| formula | symmetry | case | experiment | functional | remark | result |
|---|---|---|---|---|---|---|
| FeB-type manganese monoboride | - | ε_biax = -0.75% in the (010) plane | unstrained MnB (Pnma): saturation moment per atom = 0.96 μB | SCAN | - | magnetic moment per atom 1.03 μB per atom |
| tetragonal CHN | I4mm, #107 | 2 GPa | - | r2SCAN+rVV10 | - | cell volume per atom 10.6 Å³/atom |
| rhombohedral nickel sesquioxide (Ni2O3) | R-3m, #166 | 4.5 GPa | - | r2SCAN+rVV10 | - | electronic density of states near the Fermi level (within about 0.2 eV) 0.350 states/eV per atom |
| orthorhombic GaBNSb | Cmm2, #35 | - | - | HISS+SOC | - | calculated band gap 0.00 eV |
| Mg2TaPt4Si3 | P-4m2 | - | - | HSE06 | - | enthalpy of formation -0.72 eV atom⁻¹ |
| rhombohedral KF2H | R-3m, #166 | - | KF2H (I4/mcm): volume = 13.68 Å³/atom (diffraction) | r2SCAN+rVV10 | - | cell volume per atom 16.6 Å³/atom |
| Pb2Sn2STe3 | P4/mmm | - | - | PBEsol | - | elastic stiffness constant C44 15.30 GPa; Poisson's ratio (Hill) 0.255; longitudinal acoustic velocity (polycrystalline average) 3.444 km/s; transverse acoustic velocity v_T in polycrystalline form 1.976 km/s; Debye temperature (elastic) 209.3 K |
| C7H8S | P21 | - | - | r2SCAN+D3(BJ) | - | hole eff. mass (directional harmonic avg.) 5.193 m0 |
| tetragonal Au4Ge | I4/m, #87 | in the Au4Sn lattice | - | BEEF-vdW | - | electronic density of states near the Fermi level (within about 0.2 eV) 0.423 states/eV per atom |
| tetragonal LaCuCoP2 | I-4m2, #119 | - | - | PBEsol+SOC | - | calculated band gap 0.00 eV |
| rhombohedral MnFeCo4Ga2 | R3m, #160 | R3m ordering, 50% unlike pairs | - | r2SCAN+rVV10 | - | magnetic moment per atom 1.25 μB per atom |
| SbO2 | I41/amd | on the lattice of BiO2 | - | mTASK | - | electronic density of states near the Fermi level (within about 0.2 eV) 0.176 states/eV per atom |
| tetragonal CdHg4S5 | I-4, #82 | - | - | vdW-DF2 | - | bulk modulus K 41 GPa |
| rhombohedral AuTePSe | R3m, #160 | - | - | HSEsol | - | calculated lowest direct band-gap energy E_dir 0.302 eV |
| orthorhombic CoFe | Cmme, #67 | +3.38% shear, axes [010] and [100] | - | PBEsol | - | mean nearest-neighbor separation 2.379 Å; d_min(Fe–first shell) 2.379 Å; maximum distance from Fe to its first-shell neighbors 2.455 Å |
| orthorhombic C2Cl6Br5SeTa | Cmc2_1, #36 | - | - | PET-MAD-S 1.6+D3(BJ) (machine-learned potential) | - | enthalpy of formation -0.58 eV atom⁻¹ |
| monoclinic Sr2CdAuZn4 | Pm, #6 | - | - | r²SCAN | - | cell volume per atom 22.1 Å³/atom |
| orthorhombic HgMg2ZnTe4 | Pmm2, #25 | - | - | HSE06 | - | calculated lowest direct band-gap energy E_dir 1.798 eV |
| SC16 GaAs | Pa-3 | +1.6% biaxial strain in the (001) plane | unstrained GaAs (phase not stated): band gap = 1.42 eV (298 K, direct, intrinsic) | r2SCAN+D3(BJ)-ATM | - | calculated band gap 0.00 eV |
| triclinic C2H7N3S2 | P-1, #2 | 1 GPa | - | rVV10 | doubtful | hole eff. mass (directional harmonic avg.) 3.477 m0 |
| rhombohedral CuGaTi2O6 | R3, #146 | biaxially strained by -3.6% in the (10-10) plane, cell otherwise fixed | - | mBJ | doubtful | m_e* 4.04 m0 |
| monoclinic B2SbAs | Cm, #8 | [100] axis strained uniaxially by +2% | - | PBEsol | - | calculated band gap 0.46 eV |
| cubic CrRuFeAl | F-43m, #216 | - | - | TM | - | reflectance (589 nm) 68.21 %; index of refraction at 589 nm 5.714; 589 nm extinction coefficient 5.178; index of refraction at 193 nm 1.018; 193 nm extinction coefficient 1.977 |
| orthorhombic SnGeSe2 | Pmmm, #47 | - | - | PBEsol | - | configurational energy (C2/m ordering taken as zero) 22.57 meV per atom |
| cubic Cs2CeI6 | Fm-3m, #225 | - | - | PBEsol | without LO-TO splitting | top zone-centre optical mode 166 cm-1 |
| hexagonal SrCuSb | P6_3/mmc, #194 | in the CaCuSb lattice | - | r²SCAN | - | mean nearest-neighbor separation 2.805 Å; avg. NN distance at the Sr site (12 neighbors) 3.290 Å |
| orthorhombic BaPbTi2O6 | Amm2, #38 | [010] axis strained uniaxially by +1.6% | - | r²SCAN | - | lattice constant a 7.829 Å; b-axis lattice constant 5.753 Å; cell parameter along the c axis 5.739 Å; ρ_calc 6.890 g/cc; mean nearest-neighbor separation 2.027 Å; d_min(O–first shell) 1.855 Å |
| monoclinic Ti2WCr2Mo | C2/m, #12 | - | - | MACE-MPA-0 (machine-learned potential) | - | cell volume per atom 15.3 Å³/atom |
| tetragonal Ca4Cu8PbGeAs6 | I-42m, #121 | - | - | HSE06 | - | enthalpy of formation -0.54 eV atom⁻¹ |
| tetragonal Nb2VAu2 | I4/mmm, #139 | - | - | optB88-vdW | - | electronic density of states near the Fermi level (within about 0.2 eV) 0.784 states/eV per atom |
| hexagonal YAgAl | P6_3/mmc, #194 | in the YZnAl lattice | - | r²SCAN | - | electronic density of states near the Fermi level (within about 0.2 eV) 0.600 states/eV per atom |
| tetragonal Fe4Co3Ni | I4/mmm, #139 | in the Fe4Co3Pt lattice | - | PBEsol | - | magnetic moment per atom 2.06 μB per atom |